Computed values

When Gd1 O3 Sc1 (P3m1) is calculated with SevenNet-0 (machine-learned potential) (remark: without LO-TO splitting), the top optical phonon is 559 cm-1. In experiments on Gd1 O3 Sc1 (Pnma), the highest zone-centre phonon is 669 cm⁻¹ (single crystal, polarized Raman scattering at room temperature).

When Si4 Ta1 Ti1 (F222) (+2% biaxial strain in the (010) plane, other dimensions held) is calculated with r2SCAN meta-GGA (remark: doubtful), the energy relative to the unstrained cell is 17.22 meV/atom.